First-principles data

KBiS2 (potassium bismuth sulfide) (R-3m) / PET-MAD-S 1.6 (machine-learned potential) / volume 27.4 Å³/atom; vs observed: volume 27.18 Å³/atom (293 K, diffraction)
magnesium nickel arsenide MgNiAs (F-43m) / PBEsol / volume 15.6 Å³/atom
CuAu-I ordered InGaAs2 (P-4m2) / PBE+D3(BJ) / volume 25.9 Å³/atom
cubic perovskite potassium magnesium hydride / PET-MAD-S 1.6 (machine-learned potential) / volume 12.6 Å³/atom; vs observed: volume 13.04 Å³/atom (diffraction)
antifluorite sodium selenide (Fm-3m) / AM05 / volume 26.4 Å³/atom; vs observed: volume 26.31 Å³/atom (diffraction)
rock-salt calcium selenide, +1% biaxial strain in the (001) plane / PBE / volume 26.9 Å³/atom
TiTaMoAl5 intermetallic (P4/mmm) / r2SCAN / volume 15.7 Å³/atom
δ-AuSn (P63/mmc), +1.6% biaxial strain in the (11-20) plane / PET-MAD-S 1.6 (machine-learned potential) / volume 23.2 Å³/atom; vs observed: unstrained AuSn (P63/mmc): volume 22.35 Å³/atom (diffraction)
NbRuPtIr (P4mm) / PET-MAD-S 1.6 (machine-learned potential) / volume 15.2 Å³/atom
Cu3Au-type PtCu3, -1.2% uniaxial strain along [001] / PET-OMat-S (machine-learned potential) / volume 12.8 Å³/atom
rock-salt scandium arsenide (Fm-3m) / PBE / volume 20.7 Å³/atom; vs observed: volume 20.39 Å³/atom (diffraction)
HfMoSi4 (P4/mmm) / PBE / volume 14.9 Å³/atom
CoCuAl2 intermetallic (Fm-3m) / r2SCAN / volume 12.1 Å³/atom
molybdenum titanium carbide MoTiC2 (P-3m1) / LDA / volume 10.3 Å³/atom
B2 YRh (Pm-3m) / MACE-MPA-0 (machine-learned potential) / volume 20.3 Å³/atom; vs observed: volume 19.77 Å³/atom (diffraction)
tantalum vanadium carbide TaVC2 (P-6m2) / r2SCAN / volume 11.9 Å³/atom
beta-lithium antimonide, -0.8% biaxial strain in the (001) plane / r2SCAN / volume 17.3 Å³/atom; vs observed: unstrained Li3Sb (Fm-3m): volume 17.75 Å³/atom (diffraction)
InGaN2 (R3m) / PBE / volume 13.9 Å³/atom
rubidium potassium fluoride Rb3KF4 (Pm-3m) / PBEsol / volume 21.3 Å³/atom
Al2AsSb (P-4m2), +0.75% biaxial strain in the (001) plane / r2SCAN / volume 26.3 Å³/atom
Ta (Im-3m), +0.75% biaxial strain in the (001) plane / optB88-vdW / volume 18.3 Å³/atom; vs observed: unstrained Ta (Im-3m): volume 18.01 Å³/atom (diffraction)
molybdenum vanadium carbide MoVC2 (R-3m) / PET-MAD-S 1.6 (machine-learned potential) / volume 9.7 Å³/atom
sodium lithium cobalt oxide Na2LiCo3O6 (C2/m) / PBE / volume 9.3 Å³/atom
NaCl-type lithium iodide, +2% uniaxial strain along [001] / PBE / volume 27.9 Å³/atom; vs observed: unstrained LiI (Fm-3m): volume 27.00 Å³/atom (diffraction)